DFT results

We ran HSE06 on Al4CO4 (No. 36) and found that its calculated energy gap is 4.71 eV.

When ZnK2SiO4 (No. 82) is calculated with DD-r2SCANH with spin-orbit coupling, the calculated energy gap is 7.64 eV.

When vacancy-ordered double perovskite Cs2SnBr6 (Fm-3m) is calculated with HSE06, the calculated energy gap is 2.20 eV.

We ran HSE06 on Al2SeS (P2/m) and found that its calculated energy gap is 1.93 eV.

When Pd3Ca (No. 194) (ISPIN = 1) is calculated with r²SCAN, the calculated energy gap is 0.00 eV.

We ran HSE06 on PdK2H4 (No. 139) and found that its calculated energy gap is 3.93 eV.

In the lab, Th3P4 (I-43d) shows a band gap of 0.44 eV (experimental value quoted from Schoenes et al.). We ran HSE06 with spin-orbit coupling on Th3P4 (No. 220) and found that its calculated energy gap is 0.55 eV.

Measurements on ThC (Fm-3m) find a band gap of 0 eV (a metal, no gap). We ran PBE on rock-salt ThC (Fm-3m) and found that its calculated energy gap is 0.00 eV.

We ran HSE06 on SnCsF3 (No. 160) and found that its calculated energy gap is 4.13 eV.

When PbSnB2O6 (No. 148) is calculated with HSE06, the calculated energy gap is 4.90 eV.

When Y2O2BrCl (No. 99) is calculated with HSE06+D3, the calculated energy gap is 6.07 eV.

We ran HSE06 on α-MoHg2O4 and found that its calculated energy gap is 2.47 eV.